Q: What does PBEsol give for WZnN₂ (space group P6₃mc, No. 186) (remark: without LO-TO splitting)?
A: The highest phonon wavenumber at q = 0 (without LO–TO splitting) is 855 1/cm.

Q: What does PET-OMat-S (machine-learned potential) give for Al₃GaN₃P (space group Amm2, No. 38) (remark: without LO-TO splitting)?
A: The highest phonon wavenumber at q = 0 (without LO–TO splitting) is 584 1/cm.

Q: What does r2SCAN+D3(BJ) give for TeAsBr (space group P6₃mc, No. 186) (remark: without LO-TO splitting)?
A: The highest phonon wavenumber at q = 0 (without LO–TO splitting) is 243 1/cm.

Task: estimate the CHGNet 0.3.0 (machine-learned potential) result for RbNaCdF6 (space group P312) (+1.5% shear strain between [11-20] and [0001]) (remark: without LO-TO splitting).
Answer: highest phonon wavenumber at q = 0 (without LO–TO splitting) 312 1/cm

Q: What does r²SCAN give for AgGaS2 (space group R3m) (remark: without LO-TO splitting)?
A: The highest phonon wavenumber at q = 0 (without LO–TO splitting) is 371 1/cm.
In the lab, AgGaS2 (I-42d) shows a highest zone-centre phonon of 368 cm⁻¹ (a transverse E mode).

Task: estimate the PBEsol result for scheelite-type VYO₄ (space group I4₁/a, No. 88) ((100) in-plane biaxial strain of -3%) (remark: without LO-TO splitting).
Answer: highest phonon wavenumber at q = 0 (without LO–TO splitting) 859 1/cm
Experimentally, unstrained VYO4 (I41/a) has a highest zone-centre phonon of 829.4 cm⁻¹ (Raman scattering).

Task: estimate the r²SCAN result for KPH₂ (space group Imm2, No. 44) (remark: without LO-TO splitting).
Answer: highest phonon wavenumber at q = 0 (without LO–TO splitting) 2348 1/cm

Q: What does r²SCAN give for VSiO₂ (space group R3̄m, No. 166) (remark: without LO-TO splitting)?
A: The highest phonon wavenumber at q = 0 (without LO–TO splitting) is 654 1/cm.

Task: estimate the PBEsol result for BaCdBiH (space group P3m1) (remark: without LO-TO splitting).
Answer: highest phonon wavenumber at q = 0 (without LO–TO splitting) 1078 1/cm

Task: estimate the HSE06 result for Ag₂LaZn (space group R3̄m, No. 166) (using the MgLaAg₂ cell parameters) (remark: without LO-TO splitting).
Answer: highest phonon wavenumber at q = 0 (without LO–TO splitting) 134 1/cm

Task: estimate the HSE06 result for CuLiAuPSe₄ (space group I4̄, No. 82) (uniaxial ε_[001] = +1.5%, ε⊥ = 0) (remark: without LO-TO splitting).
Answer: highest phonon wavenumber at q = 0 (without LO–TO splitting) 411 1/cm

Task: estimate the PBEsol result for GaAl2BN4 (space group I-42m) (-3% biaxial strain in the (001) plane) (remark: without LO-TO splitting).
Answer: highest phonon wavenumber at q = 0 (without LO–TO splitting) 839 1/cm